We ran HSE06 on a neutral O vacancy (4-fold site) in RbScS2O8 (P-3) (36-atom cell) (remark: doubtful: the cells may differ in a second way, such as a distortion that only some of them made, so their differences needn't come from the stated change) and found that its calculated widest gap in the density of states around E$_F$ is 5.618 eV and its calculated HOMO-LUMO gap is 5.618 eV.
We ran HISS on Te substituting for S (site 3 of 3) in CaPS3 (P21/c) (1 in 24) (remark: doubtful: the cell isn't fully relaxed) and found that its calculated widest gap in the density of states around E$_F$ is 4.077 eV and its calculated HOMO-LUMO gap is 4.077 eV.
When a 2D sheet of YHSe$_2$ is calculated with LDA, the calculated widest gap in the density of states around E$_F$ is 1.653 eV and the calculated HOMO-LUMO gap is 1.653 eV.
We ran PBEsol on iron incorporated on the germanium sublattice in α-GeTe (3.7% Fe doping) (remark: doubtful) and found that its calculated widest gap in the density of states around E$_F$ is 0.299 eV. Experiment gives undoped GeTe (distorted rock salt, R3m) a band gap of 0.6 eV.
We ran HSE06 on a neutral Se vacancy in CsAuSe2S (C2/c) (30-atom cell) and found that its calculated widest gap in the density of states around E$_F$ is 2.102 eV and its calculated HOMO-LUMO gap is 2.102 eV.
When MgGd$_3$AlS$_7$ (P6$_3$) is calculated with PBEsol, the calculated widest gap in the density of states around E$_F$ is 1.408 eV and the calculated HOMO-LUMO gap is 1.408 eV.
We ran HSE06 on indium incorporated on the tin sublattice in SnHg$_3$S$_4$ (I$\bar{4}$2m) (1 in every 4 substituted) and found that its calculated widest gap in the density of states around E$_F$ is 0.594 eV and its calculated HOMO-LUMO gap is 0.000 eV.
When the neutral hydrogen vacancy (site 2 of 4) in H$_4$MnPO$_5$F (P$\bar{1}$) (cell size N$_{atoms}$ = 24) is calculated with HSE06 (remark: doubtful), the calculated widest gap in the density of states around E$_F$ is 2.485 eV.